First-principles data

formula & symmetry & case & expt. & functional & remark & result \\
\hline
ordered Nb$_{0.5}$Ta$_{0.5}$ & P4/mmm & - & - & PET-OMat-S (machine-learned potential) & - & lowest ω$_{opt}$(Γ) (< 0 if imaginary) 100.9 cm^-1 \\
YAlO3 & R-3 & at 4.5 GPa & YAlO3 (P63/mmc) at ambient pressure: volume 12.34 Å³/atom (diffraction) & GGA-PBEsol & - & atomic volume 10.9 Å³ per atom \\
Co$_{2}$CuTe$_{4}$ & Fd$\bar{3}$m & - & - & GGA-PBEsol & - & near-Fermi-level density of states (DOS, window half-width ≈ 0.4 eV) 0.445 states/eV per atom \\
1T-tin diselenide & P$\bar{3}$m1 & biaxially strained by -1.5% in the (0001) plane & - & DFT-LDA & - & energy relative to the unstrained structure 4.208 meV/atom; average in-plane stress (σ$_{xx}$ + σ$_{yy}$)/2 (tensile > 0) -1.877 GPa \\
GaAlN2 & P-4m2 & - & - & GW (G₀W₀@PBE) & - & calculated minimum vertical band gap 4.158 eV \\
InAlGe & P63/mmc & at 6 GPa & - & GGA-PBEsol & - & relative volume change -14.72 % \\
CuNi$_{4}$Co$_{3}$ & P2/m & - & - & EAM (force field) & - & isotropic shear modulus μ (Hill approximation) 74.91 GPa; Young's modulus E in the Hill approximation 196.6 GPa; VRH Poisson's ratio 0.312; longitudinal sound velocity v$_{l}$ (polycrystalline) 5.554 km s⁻¹; transverse sound velocity v$_{t}$ of the polycrystalline aggregate 2.903 km s⁻¹; elastic-constant Debye temperature T$_{D}$ 433.5 K \\
TaVS5 & Pm & on the lattice of TaNbS5 & - & GGA-PBE & - & near-Fermi-level density of states (DOS, window half-width ≈ 0.2 eV) 0.623 states/eV per atom; spin polarisation near the Fermi level 38.99 %; maximum atom-resolved spin moment 0.859 μB \\
Cu$_{2}$In & P$\bar{3}$m1 & using the AgCu$_{2}$ cell parameters & - & r²SCAN & - & near-Fermi-level density of states (DOS, window half-width ≈ 0.2 eV) 0.284 states/eV per atom \\
zinc germanium nitride & R$\bar{3}$m & biaxially strained by +0.5% in the (10$\bar{1}$0) plane & - & r²SCAN & - & electron effective mass m* 0.35 m_0 \\
TiMg$_{2}$GeO$_{6}$ & R3 & - & - & r²SCAN & - & calculated minimum vertical band gap 3.689 eV \\
MoGeSi & I4mm & biaxially strained by +0.8% in the (001) plane & - & GGA-PBEsol & - & energy relative to the unstrained structure 2.358 meV/atom; average in-plane stress (σ$_{xx}$ + σ$_{yy}$)/2 (tensile > 0) 3.483 GPa \\
HfSnTe3S & Pm & +1.5% shear strain between [010] and [100] & - & PBE+D3(BJ) & doubtful & near-Fermi-level density of states (DOS, window half-width ≈ 0.2 eV) 0.267 states/eV per atom \\
AlBN2 & P3m1 & +2% biaxial strain in the (0001) plane, other dimensions held & - & DFT-LDA & - & calculated minimum vertical band gap 4.817 eV \\
antimony selenide & C2/m & - & Sb2Se3 (Pnma): smallest direct gap 1.22 eV & PBE0 & doubtful: the step to a band edge, which was taken from another method's bands, may not hold here & calculated minimum vertical band gap 1.122 eV \\
Cu$_{7}$Ni & Fm$\bar{3}$m & - & - & WC & - & atomic volume 11.1 Å³ per atom \\
AgPdTi$_{2}$ & Pmm2 & - & - & MACE-MPA-0 (machine-learned potential) & - & incompressibility 130 GPa \\
MoNb$_{7}$N$_{8}$ & Pmm2 & biaxially strained by +0.8% in the (010) plane & - & r²SCAN & - & atomic volume 10.7 Å³ per atom \\
FeIrLa$_{2}$O$_{6}$ & P2$_{1}$/c & - & - & PBE+U & - & atomic volume 12.7 Å³ per atom \\
NbNaS$_{2}$ & P6$_{3}$/mmc & biaxially strained by -2.25% in the (0001) plane & unstrained NbNaS2 (P63/mmc): volume 17.81 Å³/atom (diffraction) & revPBE & - & atomic volume 18.0 Å³ per atom \\
chlorargyrite (silver chloride) & - & +2.25% [110]/[001] shear strain & - & r²SCAN & - & energy relative to the unstrained structure 0.186 meV/atom; τ 0.122 GPa \\
Cs2Cu2TiSe4 & P42/mcm & at 2 GPa & - & GGA-PBE & doubtful & directionally averaged hole effective mass (harmonic mean) 1.120 m_0 \\
monoclinic InSe & C2/m & - & InSe (phase not stated): band gap 1.2 eV & r2SCAN+D3(BJ) & - & calculated bandgap energy 0.88 eV \\
wurtzite CuI & P63mc & +3% uniaxial strain along [0001] & - & DFT-LDA & - & energy relative to the unstrained structure 4.904 meV/atom; uniaxial tensile stress (negative in compression) 2.070 GPa \\